DFT results

RbMg3NiF9 [P-6c2]
functional: PBE+U
a: 7.292 Å
c-axis lattice parameter: 11.04 Å

SnGeSi2O8 [P1], -0.75% [001] uniaxial strain
functional: DFT-r2SCAN
a: 5.088 Å
lattice constant b: 6.949 Å
c-axis lattice parameter: 6.929 Å
mass density: 2.939 g/cm3
average nearest-neighbor distance: 1.673 Å
minimum first-shell distance around O: 1.610 Å

lutetium nickel phosphide (Lu2Ni12P7) [P-6], (0001)-plane biaxial strain: +3%
functional: DFT-PBEsol
a: 9.182 Å
c-axis lattice parameter: 3.490 Å
mass density: 8.282 g/cm3
average nearest-neighbor distance: 2.299 Å
minimum first-shell distance around Lu: 2.817 Å
distance from Lu to its farthest first-shell neighbor: 3.274 Å

Ga4Te3Se [P3m1]
functional: r2SCAN+D3(BJ)
a: 3.997 Å
c-axis lattice parameter: 16.72 Å
mass density: 5.317 g/cm3
average nearest-neighbor distance: 2.521 Å
minimum first-shell distance around Se: 2.534 Å
distance from Se to its farthest first-shell neighbor: 2.534 Å

titanium molybdenum sulfide (TiMoS4) [P-6m2]
functional: PBE+D3(BJ)
a: 3.217 Å
c-axis lattice parameter: 11.87 Å
mass density: 4.246 g/cm3
average nearest-neighbor distance: 2.408 Å

Li6NBr3 [Fm-3m], at 16 GPa
functional: DFT-PBEsol
a: 8.039 Å
mass density: 3.777 g/cm3
average nearest-neighbor distance: 2.034 Å
minimum first-shell distance around Li: 1.769 Å
distance from Li to its farthest first-shell neighbor: 1.769 Å
change in cell volume: -25.84 %
measured: Li6NBr3 (Fm-3m) at ambient pressure: a = 8.928 Å (powder X-ray diffraction)

tantalum niobium carbide (Ta4Nb3C7) [R-3m], (0001)-plane biaxial strain: -3%
functional: DFT-PBEsol
a: 3.047 Å
c-axis lattice parameter: 55.12 Å
mass density: 12.21 g/cm3
average nearest-neighbor distance: 2.190 Å
minimum first-shell distance around C: 2.185 Å
distance from C to its farthest first-shell neighbor: 2.206 Å

Ni4SiGe3 [Pm], -1% biaxial strain in the (001) plane
functional: DFT-PBE
a: 5.301 Å
lattice constant b: 3.409 Å
c-axis lattice parameter: 5.863 Å
mass density: 7.535 g/cm3
average nearest-neighbor distance: 2.332 Å
minimum first-shell distance around Ge: 2.344 Å

GeSiO4 [P2_1/c], (010)-plane biaxial strain: +1.2%
functional: DFT-PBE
a: 5.233 Å
lattice constant b: 4.322 Å
c-axis lattice parameter: 5.232 Å
mass density: 5.075 g/cm3
average nearest-neighbor distance: 1.809 Å
minimum first-shell distance around Si: 1.779 Å

Ho-Re-Fe compound HoRe2Fe10 [Immm]
functional: DFT-PBE
a: 4.686 Å
lattice constant b: 8.433 Å
c-axis lattice parameter: 8.595 Å

Co2Na2SO6 [P-1]
functional: PBE+U
a: 5.038 Å
lattice constant b: 5.051 Å
c-axis lattice parameter: 5.701 Å

In5P2As2Sb [R3m]
functional: DFT (LDA)
a: 4.268 Å
c-axis lattice parameter: 52.44 Å
mass density: 5.465 g/cm3
average nearest-neighbor distance: 2.582 Å

HfTiS4 [P-3m1], -2% biaxial strain in the (0001) plane
functional: PBE+D3(BJ)
a: 3.429 Å
c-axis lattice parameter: 11.34 Å
mass density: 5.098 g/cm3
average nearest-neighbor distance: 2.466 Å
minimum first-shell distance around S: 2.425 Å
distance from S to its farthest first-shell neighbor: 2.506 Å

YSc4N5 [R-3m]
functional: DFT-PBEsol
a: 3.215 Å
c-axis lattice parameter: 39.37 Å
mass density: 4.787 g/cm3
average nearest-neighbor distance: 2.264 Å

Ag2Ga [P-62m], at 1.5 GPa
functional: DFT-PBEsol
a: 7.594 Å
c-axis lattice parameter: 2.890 Å
mass density: 9.853 g/cm3
average nearest-neighbor distance: 2.694 Å
minimum first-shell distance around Ag: 2.651 Å
distance from Ag to its farthest first-shell neighbor: 2.940 Å

ZnSnO3 (zinc tin trioxide) [R3c], (0001)-plane biaxial strain: +1%
functional: DFT-PBE
a: 5.404 Å
c-axis lattice parameter: 14.10 Å
mass density: 6.487 g/cm3
average nearest-neighbor distance: 2.043 Å
minimum first-shell distance around Sn: 2.083 Å
distance from Sn to its farthest first-shell neighbor: 2.142 Å
measured: unstrained ZnSnO3 (R3c): a = 5.262, c = 14.003 Å (powder)